Computed values

TaNbCo4 [F-43m] / PET-OMat-S (machine-learned potential) / ΔHf: -0.19 eV per atom
Pb2SnTiO6 [P4/mmm] / DFT-PBE / ΔHf: -1.79 eV per atom
ZnAu₂SiSe₄ [I-4, no. 82] / DFT-PBEsol / volume per atom: 23.3 Å³ per atom
AlGaSb₂ [Pm, no. 6], uniaxial strain ∥ [010]: +1.6% / HSE06@PBE / calculated Eg: 0.95 eV
SnGeSTe [R3m] / rev-vdW-DF2 / volume per atom: 27.5 Å³ per atom
NbHfS3Te [P3m1], at 0.5 GPa / PBE+D3(BJ) / volume per atom: 21.4 Å³ per atom
SnCdS₂ [R3m, no. 160] / PBE+D3(BJ) / harmonic average of the effective mass of holes over crystal directions: 0.427 m₀ / Hill shear modulus: 9.79 GPa / Young's modulus (Voigt–Reuss–Hill average): 26.06 GPa / C11: 48.76 GPa / C12: 24.81 GPa
silicon(IV) oxide [Fddd, no. 70] / BLYP / volume per atom: 14.4 Å³ per atom [observed: SiO2 (P3121): volume = 12.58 Å³/atom (diffraction)]